Computed values

Within DFT (PBE), K2OsBr6 in Fm-3m is found to have an average volume per atom of 32 Å^3/atom. Experimentally, K2OsBr6 (Fm-3m) has a volume of 30.35 Å³/atom (diffraction).

Within DFT (PBE), L12 Mg3Sn is found to have an average volume per atom of 23 Å^3/atom.

Within r2SCAN meta-GGA, Ho3AuO6 in P-1 is found to have an average volume per atom of 13 Å^3/atom.

Ti5Ga3 in I4/mcm was studied in r2SCAN meta-GGA, where its average volume per atom equals 16 Å^3/atom. Experimentally, Ti5Ga3 (P63/mcm) has a volume of 16.55 Å³/atom (diffraction).

Within DFT (PBE), Nb5SiB3 in I4/mcm is found to have an average volume per atom of 14 Å^3/atom.

Within r2SCAN meta-GGA, Co3Fe3O8 in C2/m is found to have an average volume per atom of 10 Å^3/atom.

Within r2SCAN+U, Na5Co7F24 in P-1 is found to have an average volume per atom of 13 Å^3/atom.

Within r2SCAN meta-GGA, LaNi3B2 in P6/mmm (no spin) is found to have an average volume per atom of 12 Å^3/atom.

Within r2SCAN meta-GGA, MnSb2O6 in P-31m is found to have an average volume per atom of 12 Å^3/atom. As measured, MnSb2O6 (P-31m) has a volume of 12.16 Å³/atom (298 K, diffraction).

Within r2SCAN meta-GGA, MoGa4 in Im-3m is found to have an average volume per atom of 20 Å^3/atom.

Within r2SCAN+U, Li2Co3F8 in P4_332 is found to have an average volume per atom of 12 Å^3/atom.

CeMo4O13 in Cmm2 was studied in r2SCAN meta-GGA, where its average volume per atom equals 13 Å^3/atom.

Within r2SCANh, chalcopyrite CuInS2 is found to have an average volume per atom of 21 Å^3/atom. Experimentally, it has a volume of 21.20 Å³/atom (diffraction).

CaNiIn3 in Pmma was studied in r2SCAN meta-GGA, where its average volume per atom equals 22 Å^3/atom.

Within r2SCAN+rVV10, TlTe3 in P4/mbm is found to have an average volume per atom of 32 Å^3/atom.

PtSc2MoO6 in Cmmm was studied in r2SCAN meta-GGA, where its average volume per atom equals 12 Å^3/atom.